DFT results

## B2 PtAl
rVV10 results
V/N: 15.0 A^3/atom

## MgCuSTe [Cc]
PBEsol results
V/N: 22.5 A^3/atom

## Rb2NaIrBr6 [P-3m1]
PBEsol results
V/N: 32.8 A^3/atom

## Ni8InSn2 [Immm]
PBEsol results
V/N: 13.3 A^3/atom

## P-Ti3AlC
r2SCAN-L results
V/N: 14.5 A^3/atom

## NaSbS2 [C2/m]
optB88-vdW results
V/N: 23.0 A^3/atom
lab value: NaSbS2 (P-1): volume 23.95 Å³/atom (diffraction)

## La3Au3AlGa5 [Cm]
PET-OMat-S (machine-learned potential) results
V/N: 22.4 A^3/atom

## CaNi4Sn6 [I-42m]
r2SCAN results
V/N: 19.5 A^3/atom

## MnFeCoPd [P4mm]
r2SCAN results
remark: doubtful: it relaxed to a cell whose proportions differ from the given one's by over 8%
V/N: 13.2 A^3/atom

## Nb6Mo5Ge [Immm]
PBEsol results
V/N: 16.3 A^3/atom

## Ga5NP4 [I-4]
GFN1-xTB (tight binding) results
V/N: 20.4 A^3/atom

## WCr3Al2C2 [P3m1]
PET-OMat-S (machine-learned potential) results
V/N: 11.8 A^3/atom